Calculated properties

When a sheet of Sb2S3 is calculated with HSE06@PBE, the valence band maximum below the vacuum level is 5.69 eV. We ran r2SCAN+rVV10 on Pt_Co in Nb2CoSi2 (C2/m) (1 in 6) and found that its density of states within about 0.4 eV of the Fermi energy is 0.492 states/eV per atom. We ran DFT (PBEsol) on B substituting for N (next to 3 Mo and 3 Zr) in ZrMoN2 (Pnma) (1 in 16) and found that its density of states within about 0.4 eV of the Fermi energy is 0.276 states/eV per atom. We ran DFT (PBEsol) on MgSc3Zn (Cmcm) and found that its heat of formation is -0.12 eV/atom. When a film, in (100) orientation, of Y8Ag2Ga (about 8 Å thick (on the ordered crystal's own axes), with Li for the outermost Ag) is calculated with DFT (LDA), the E_vac − E_F is 3.15 eV. We ran HISS+SOC on P_S (site 1 of 3) in MoReS3Te (Pm) (16.7% P) and found that its density of states within about 0.4 eV of the Fermi energy is 0.228 states/eV per atom. We ran DFT (r2SCAN) on Cr2Co3Ni3S8 (F222) (remark: doubtful) and found that its volume is 17.6 Å^3/atom. When the Nb2VAu (110) surface (P4/mmm) (6.8 Å film) is calculated with HISS, the computed E_g is 0.00 eV. We ran SevenNet-0 (machine-learned potential) on rubidium difluoroiodate (Pca21) and found that its volume is 20.1 Å^3/atom. When the PdNi2Ge2 (010) surface (Pm) (5.5 Å film) is calculated with BLYP (remark: doubtful: it includes the strain energy of another functional's geometry), the surface energy is 0.79 J/m^2. We ran MACE-MPA-0 (machine-learned potential) on MgTiO3 (P-1) and found that its K_0 is 78 GPa. As measured, MgTiO3 (R-3) has a bulk modulus of 161 GPa (single crystal, high-pressure single-crystal X-ray diffraction). When AuSnSb (R3) is calculated with hybrid DFT (HSE06), the computed E_g is 0.00 eV.